Computed values

[r2SCANh] CdHfO₃(11-20) surface in R3c, no. 161, 11.0 Å thin film: electron affinity = 3.46 eV
[DFT-r2SCAN] Ti₂WSi₆(001) surface in C222, no. 21, 12.9 Å thin film (remark: doubtful: it includes the strain energy of another functional's geometry): surface energy = 2.08 J/m2
[PBE+D3(BJ)] Cd₃S₂Se in I4/mmm, no. 139, As substituting for S (As_S), 25% As substitution: density of states within about 0.4 eV of the Fermi level = 0.324 states/eV per atom
[PBE+D3] As₂Se₃ in C2/m, no. 12, S substituting for Se (S_Se) (site 1 of 3), site fraction 1/18: calculated widest gap near the Fermi level = 0.595 eV, calculated gap between filled and empty levels = 0.595 eV; vs experiment: undoped As2Se3 (amorphous): optical gap = 1.76 eV (300 K, liquid quenched)
[revPBE+D3(BJ)] rock-salt InN in Fm-3m, (001) surface, 13.9 Å film: work function = 4.11 eV
[DFT-PBEsol] In₂Ga₂AsN₃ in Fmm2, no. 42: formation energy = -0.11 eV/atom
[DFT-PBE] Al4PBi2Sb in P3m1, (11-20) surface, 8.7 Å film: electron affinity = 3.74 eV
[DFT-r2SCAN] AcN in P6₃mc, no. 186, Ba substituting for Ac (Ba_Ac), site fraction 1/18: substitution energy = 2.00 eV
[DFT-r2SCAN] CeTe, (110) surface slab, ≈8 Å thick, Ce → Bi substitution at the outermost Ce sites: net magnetic moment = 0.15 μB/atom
[DFT-PBE] Ca₂Si₃C in R32, no. 155: lattice constant a = 8.368 Å, lattice constant c = 10.68 Å, density = 2.715 g/cm³, mean distance to the nearest neighbour = 2.310 Å, mean distance from C to its 3 nearest neighbours = 1.972 Å
[SevenNet-l3i5 (machine-learned potential)] Zn2CdO3 in Cmc21, (100) surface, 10.2 Å film: surface energy = 0.84 J/m2
[DFT-PBE] Zr₂IrAuSn₂ in R3m, no. 160, neutral Sn vacancy (V_Sn) (10-fold site), 24 atoms per supercell, pure elements as reference (remark: doubtful: it includes the strain energy of another functional's geometry): formation energy = 4.14 eV
[DFT-PBEsol] Li2Mg in Cmcm, (100) surface, 9.8 Å film (remark: doubtful: it includes the strain energy of another functional's geometry): surface energy = 0.63 J/m2
[PW91] wurtzite MgTe(10-10) surface, 16.0 Å thin film: calculated smallest direct gap = 2.392 eV; vs experiment: bulk MgTe (β, wurtzite, P63mc): band gap = 3.49 eV (direct)
[DFT-PBE] B2 IrAl(110) surface, 8.5 Å thin film: density of states within about 0.2 eV of the Fermi level = 0.410 states/eV per atom
[optB86b-vdW] MoSeS in C2/m, sheet, 2 layers (remark: doubtful): mean electron effective mass = 0.74 m_e
[DFT-r2SCAN] B2 NiAl(110) surface in Pm-3m, no. 221, 8.2 Å thin film: work function = 4.81 eV; vs experiment: work function = 4.81 eV (CsCl structure (B2), (110) face, photoemission low-energy cutoff)
[DFT-PBEsol] alpha-quartz SiO₂(0001) surface, 7.3 Å thin film: ionization energy = 8.51 eV; vs experiment: SiO2 (amorphous): ionisation energy = 9.4 eV
[DFT-PBEsol] Mg₂Cr₂P₂BrCl in Cmm2, no. 35: density of states within about 0.4 eV of the Fermi level = 0.375 states/eV per atom, spin polarisation near the Fermi level = 98.61 %, largest spin moment on one atom = 3.527 μB, energy of mixing from MgCrPBr and MgCrPCl in the Pmm2 structure = 1.625 meV/atom
[DFT (LDA)] alpha-Fe(001) surface, 5.7 Å thin film: net magnetic moment = 2.66 μB/atom
[PBE+D3(BJ)] Se in P3121: lattice constant a = 4.066 Å, lattice constant c = 5.131 Å; vs experiment: a = 4.364, c = 4.959 Å (grey, hexagonal (A8), 293 K)
[PET-OMAD-S (machine-learned potential)] D022 NbAl₃ in I4/mmm, no. 139: volume = 15.7 Å³/atom
[DFT-PBEsol] ZrTiN2 in P3m1, neutral N interstitial, 36-atom cell, from the pure elements (remark: doubtful: it includes the strain energy of another functional's geometry): formation energy = 2.39 eV
[DFT-PBEsol] TaSiC2 in R3m: formation energy = 0.11 eV/atom
[DFT-r2SCAN] CsMgF₃ in Pm-3m, no. 221, In substituting for Mg (In_Mg), 12.5% In substitution: net spin moment of the cell = 1 μB, largest spin moment on one atom = 0.501 μB
[RPBE] hcp Ru in P63/mmc, (10-10) surface, 9.4 Å film: calculated band gap = 0.00 eV; vs experiment: bulk Ru (P63/mmc): band gap = 0 eV (a metal, no gap)
[DFT-PBE] WMo₆(001) surface in C2/m, no. 12, 10.4 Å thin film: surface energy = 3.12 J/m2
[r2SCAN+rVV10] Ga₂AlN₃ in Cmc2₁, no. 36, neutral N vacancy (V_N) (site 3 of 3), 24 atoms per supercell, pure elements as reference (remark: doubtful: it includes the strain energy of another functional's geometry): formation energy = 4.76 eV
[PET-OMat-S (machine-learned potential)] FeMoSi2 in P21: formation energy = -0.34 eV/atom
[HSEsol] SnSi in Cmc2₁, no. 36: calculated band gap = 0.66 eV
[DFT-r2SCAN] CdHg₂ZnTe₄ in I-4, no. 82, neutral Zn on the Hg site (Zn_Hg) (site 2 of 2), 32 atoms per supercell, pure elements as reference: formation energy = -0.61 eV
[PW91] InGaSbBi in R3m (remark: doubtful): density of states within about 0.4 eV of the Fermi level = 0.115 states/eV per atom